{"formula": "YbAs", "sg": "Fm-3m, no. 225", "xc": "PBE0", "formation energy [eV/atom]": -0.89, "lab value": "formation enthalpy = -1.34 eV/atom (NaCl structure)"}
{"formula": "EuCdGeS4", "sg": "Ama2, no. 40", "case": "structure relaxed at the r²SCAN level", "xc": "r2SCAN0", "computed band gap [eV]": 3.13, "lab value": "band gap = 2.5 eV (orthorhombic)"}
{"formula": "CaGeO3 perovskite", "sg": "Pnma, no. 62", "xc": "revPBE", "stiffness matrix element C33 [GPa]": 276, "stiffness matrix element C44 [GPa]": 104, "stiffness matrix element C66 [GPa]": 123}
{"formula": "Rh2S3", "sg": "Pbcn", "xc": "B3LYP", "computed band gap [eV]": 1.52, "lab value": "band gap = 0.8 eV (300 K, thermal activation)"}
{"formula": "CsAg5Te3", "sg": "P4_2/mnm, no. 136", "xc": "r2SCAN0", "lattice parameter a [angstrom]": 14.826, "cell length c [angstrom]": 4.619, "lab value": "a = 14.672, c = 4.601 Å (diffraction)"}
{"formula": "PrScO3", "sg": "Pnma, no. 62", "xc": "PBE0", "low-frequency dielectric constant": 23.1, "lab value": "PrScO3 (Pnma): static permittivity = 29 (film, along b, microwave microscopy)"}
{"formula": "CaTe2O5", "sg": "P21/c", "xc": "revPBE", "low-frequency dielectric constant": 12.5, "lab value": "CaTe2O5 (phase not stated): static permittivity = 19.3 (ceramic, at 10 GHz)"}
{"formula": "FeSb2O4", "sg": "P42/mbc", "xc": "LAK", "Fe spin moment [μB]": 3.46, "lab value": "ordered moment = 3.8 μB (for Fe, 4.2 K)"}